First-principles data

Experiment gives CdGeAs2 (I-42d) a band gap of 0.53 eV.
Q: What does HSE06 give for chalcopyrite CdGeAs$_2$?
A: The calculated widest gap near the Fermi level is 0.445 eV and the calculated gap between filled and empty levels is 0.445 eV.